Computed values

Crystal & Space group & System & Method & Remark & Formation energy [eV per atom] & experimental value \\
\hline
hexagonal VNbN2 & No. 189 & - & DFT-LDA & doubtful: it includes the strain energy of another functional's geometry & -1.53 & - \\
BaHg2Si2Te7 & Pc & - & r²SCAN & doubtful: it includes the strain energy of another functional's geometry & -0.38 & - \\
GeSSe & - & ultrathin sheet & MS2 & - & -0.21 & - \\
monoclinic Ni3PdSi4 & No. 6 & - & GGA-PBE & - & -0.49 & - \\
KBiHf2O6 & Amm2 & - & GGA-PBEsol & - & -2.74 & - \\
trigonal AlIn2As2Sb & No. 156 & - & PET-MAD-S 1.6 (machine-learned potential) & - & -0.33 & - \\
PtCoSe2 & R-3m & - & GGA-PBEsol & - & 0.06 & - \\
Sn3Si2C & I-4m2 & - & GGA-PBE & - & 0.59 & - \\
rhombohedral Al2ScLaO6 & No. 155 & - & SevenNet-0 (machine-learned potential) & - & -3.23 & - \\
orthorhombic Zn3SiTe & No. 47 & - & DFT-LDA & - & 0.23 & - \\
tetragonal ZrSiO4 & No. 115 & - & GGA-PBE & - & -2.56 & ZrSiO4 (phase not stated): formation enthalpy -2033.4 kJ/mol, or -3.5125 eV/atom (298 K) \\
ScInTe2H2 & Pmm2 & - & SevenNet-l3i5 (machine-learned potential) & doubtful: it relaxed to a cell whose proportions differ from the given one's by over 8% & -0.38 & - \\
rhombohedral KBS2 & No. 160 & - & GGA-PBE & - & -0.23 & - \\
orthorhombic PbGaZn3Ni3 & No. 38 & - & PET-OMat-S (machine-learned potential) & - & 0.04 & - \\
rhombohedral ScIn3O6 & No. 146 & - & r²SCAN & doubtful: it includes the strain energy of another functional's geometry & -2.34 & - \\
monoclinic Zr2LiS4 & No. 12 & - & GGA-PBEsol & - & -1.64 & - \\
In2GaAlSbAs3 & Cm & - & MACE-MPA-0 (machine-learned potential) & - & -0.23 & - \\
Mn2Ni4ZnSi & R-3m & - & optB88-vdW & doubtful: it includes the strain energy of another functional's geometry & -0.22 & - \\
normal spinel Ga2MnO4 & - & - & r²SCAN & doubtful: it includes the strain energy of another functional's geometry & -2.11 & - \\
trigonal AlGaN2 & No. 156 & - & GGA-PBE & - & -0.90 & - \\
ReFePtNi & Pmmm & - & rSCAN & not the ground state; doubtful: it includes the strain energy of another functional's geometry & 0.09 & - \\
rhombohedral CaCNAs & No. 160 & - & MACE-MPA-0 (machine-learned potential) & - & -0.36 & - \\
monoclinic Zn7HgSeTe7 & No. 6 & - & GGA-PBE & - & -0.43 & - \\
trigonal Sn4S2Se3Te3 & No. 156 & - & vdW-DF-cx & doubtful: it relaxed to a cell whose proportions differ from the given one's by over 8% & -0.32 & - \\
hexagonal NbTi6Sc & No. 187 & - & MACE-MPA-0 (machine-learned potential) & - & 0.05 & - \\
hexagonal AlHf4N3 & No. 194 & - & rVV10 & doubtful: it includes the strain energy of another functional's geometry & -1.40 & - \\
FeSi-type RuSi & P213 & - & r²SCAN & - & -0.65 & RuSi (phase not stated): formation enthalpy -84.5 kJ/mol, or -0.438 eV/atom (298 K) \\
RuVO4 & P21/c & - & GGA-PBEsol & - & -1.65 & - \\
rhombohedral NiMo6Se8 & No. 148 & - & GGA-PBEsol & - & -0.44 & - \\
cubic CaLi2 & No. 227 & - & GGA-PBEsol & - & -0.02 & CaLi2 (P63/mmc): formation enthalpy -8.1 kJ/mol (by solution calorimetry) \\
cubic Mo2Ni & No. 225 & - & GGA-PBE & - & 0.67 & - \\
trigonal Al2W3Ti3C4 & No. 164 & - & r²SCAN & - & -0.56 & - \\